With r2SCAN, we obtain for CdZnSSe [P3m1] a theoretical energy gap of 1.08 eV. Experimentally, Cd0.5Zn0.5S0.5Se0.5 (wurtzite, P63mc) has a band gap of 2.43 eV (film, 300 K, optical transmission).

With PBEsol, we obtain for the (110) WGeSi surface [I4mm] (9.2 Å thick layer) a nearest-neighbor distance averaged over all atoms of 2.544 Å, a film thickness (nucleus to nucleus) of 7.273 Å and a minimum atomic pair distance r_min of 2.492 Å.

Calculations on As4S3Se3 [Cm] with PBE+D4 (remark: doubtful) yield a mh* (harmonic average over directions) of 0.671 m₀.

Calculations on the (100) surface of Ge [I4/mmm] (10.3 Å film, hydrogen-capped) with PBE yield a theoretical minimum vertical band gap of 0.716 eV.